Calculated properties

formula	space group	case	theory	remark	result	lab value
potassium pentaselenide	C2/m, #12	-	DFT-LDA	-	G_VRH 13.65 GPa; polycrystalline Young's modulus (Hill) 35.59 GPa; Hill-averaged Poisson ratio 0.304; polycrystalline longitudinal sound velocity 3.387 km s⁻¹; shear sound speed (polycrystalline) 1.799 km s⁻¹; θD from the mean sound velocity 200.5 K	-
VPbS3	Cmc21, #36	-	r²SCAN	-	highest spin moment of any atom 1.044 μB	-
InSiO3	P-31m, #162	uniaxially strained by -1% along [1-100]	HSE	-	volume per atom 13.5 Å3/atom	-
GaCuBeSe3	Cm, #8	Cm ordered phase, 57% dissimilar pairs	GGA-PBEsol	doubtful: it relaxed to a cell whose proportions differ from the given one's by over 8%	volume per atom 20.1 Å3/atom	-
PbN3I	P21/m, #11	-	r²SCAN	-	strong optical absorption onset E_onset at 10 μm⁻¹ 2.923 eV; reflectance R at λ = 589 nm 22.46 %; index of refraction n for 589 nm light 2.802; imaginary refractive index (589 nm) 0.000; index of refraction n for 193 nm light 1.440; imaginary refractive index (193 nm) 1.614	-
Sn4VTaNb2Sb4	I4mm, #107	-	PET-OMat-S (machine-learned potential)	-	frequency of the lowest Γ-point optical mode (negative values denote imaginary frequencies) 54.09 1/cm	-
SrBa2S3	P-3m1, #164	-	HSE	-	calculated Eg 3.19 eV	-
La2AsSe	Pmmn, #59	-	DFT-LDA	-	calculated Eg 0.00 eV	-
AgNCO	P21/m	-	PBEsol+D3(BJ)	-	volume per atom 13.5 Å3/atom	volume = 14.89 Å³/atom (diffraction)
Co8Mn4VTa3	Pm-3m, #221	(111) in-plane biaxial strain of +1.5%	GGA-PBEsol	-	cell length a 5.864 Å; crystal density 10.59 g/cc; mean nearest-neighbour (NN) spacing 2.483 Å; shortest center-to-vertex distance in the Co coordination polyhedron 2.451 Å; maximum distance from Co to its first-shell neighbors 2.997 Å; out-of-plane strain normal to (111) -1.042 %	-
Cr11Si5	Pm-3m	-	PBEsol+DMFT	-	max. long-lived d moment (PM state) 0.822 μB; maximum equal-time d-shell moment 2.147 μB; quasi-particle mass in units of the bare band mass 1.817	-
InNiPtMg	F-43m, #216	at 8 gigapascals	TM	-	volume per atom 14.7 Å3/atom	-
PtLaBa	P4/nmm, #129	-	GGA-PBEsol	-	heat of formation -0.69 eV/atom	-
Co4IrZr	F-43m, #216	-	r²SCAN	-	θD from the mean sound velocity 385.6 K	-
Ni2FeTi	I4/mmm, #139	constrained to the TiFePt2 lattice	PBEsol+DMFT	-	max. long-lived d moment (PM state) 2.315 μB; maximum equal-time d-shell moment 2.605 μB	-
CaSnO3	P4/mbm	on the lattice of CaZrO3	DFT-LDA	-	conduction-band effective mass 0.29 m_e	-
HfTa2Rh3Zn6	Cmm2	-	r²SCAN	-	D(E) averaged from about 0.4 eV below to about 0.4 eV above EF 0.450 states/eV per atom	-
AuGa2InP4	P-42m, #111	-	GGA-PBEsol	-	calculated Eg 0.00 eV	-
chromium monosilicide	Pm-3m, #221	-	OFR2	-	volume per atom 11.9 Å3/atom	CrSi (P213): volume = 12.33 Å³/atom (diffraction)
silicon dioxide	P6322, #182	uniaxially strained by -0.8% along [11-20]	HSE	-	strong optical absorption onset E_onset at 10 μm⁻¹ 9.687 eV; reflectance R at λ = 589 nm 2.834 %; index of refraction n for 589 nm light 1.405; imaginary refractive index (589 nm) 0.000; index of refraction n for 193 nm light 1.479; imaginary refractive index (193 nm) 0.000	unstrained SiO2 (quartz, P3121): refractive index = 1.553 (at 589.3 nm, 293 K)
Bi2SnHg	Fm-3m, #225	-	rev-vdW-DF2	doubtful	D(E) averaged from about 0.2 eV below to about 0.2 eV above EF 0.645 states/eV per atom; mean magnitude of the group velocity on the Fermi surface 8.370 10⁵ m/s	-
TiCrNi6	Pmm2	-	r²SCAN	-	magnetic moment per atom 0.00 μB per atom	-
Ag2Zn5Al	Pbam	+2% biaxial strain in the (010) plane	SevenNet-l3i5 (machine-learned potential)	-	energy difference ΔE with respect to the unstrained lattice 1.760 meV atom⁻¹; average in-plane normal stress (+ tensile, − compressive) 0.990 GPa	-
Mn2Fe3Al4	P-3m1	-	MACE-MPA-0 (machine-learned potential)	-	frequency of the lowest Γ-point optical mode (negative values denote imaginary frequencies) 111.7 1/cm	-
W2Re3S6Se4	Cm	at 8 GPa	HLE17	-	D(E) averaged from about 0.4 eV below to about 0.4 eV above EF 0.347 states/eV per atom	-
ordered Cu2Zn0.5Cd0.5SiS2Se2	P1, #1	uniaxially strained by +0.5% along [010]	r²SCAN	-	direction-averaged hole mass mh (harmonic mean) 0.481 m_e; energy difference ΔE with respect to the unstrained lattice 0.105 meV atom⁻¹; σ_uniaxial (tensile > 0) 0.427 GPa	-
gamma''-Ni3Nb	-	-	r²SCAN	-	D(E) averaged from about 0.2 eV below to about 0.2 eV above EF 0.393 states/eV per atom; mean magnitude of the group velocity on the Fermi surface 4.245 10⁵ m/s	-
Sn7Si5	Pm	-	r²SCAN	-	crystal density 4.796 g/cc; mean nearest-neighbour (NN) spacing 2.544 Å; cell length a 6.021 Å; unit cell dimension b 4.279 Å; c-axis lattice parameter 13.05 Å; β angle of the conventional unit cell 90.02 degrees	-
PtRh4Si2	R-3m, #166	-	r²SCAN	-	single-crystal elastic constant C33 206.2 GPa; single-crystal elastic constant C44 96.09 GPa; Hill-averaged Poisson ratio 0.400; polycrystalline longitudinal sound velocity 4.966 km s⁻¹; shear sound speed (polycrystalline) 2.025 km s⁻¹; θD from the mean sound velocity 280.9 K	-
CdInTlGeS4	I222, #23	-	DFT-LDA	-	conduction-band effective mass 0.38 m_e	-
ordered Sn0.5Si0.5Pb7	R3m, #160	-	PET-MAD-S 1.6 (machine-learned potential)	-	bulk modulus B0 33 GPa	-
AuY4AsSe2	Imma, #74	-	PET-OMAD-S (machine-learned potential)	-	volume per atom 23.8 Å3/atom	-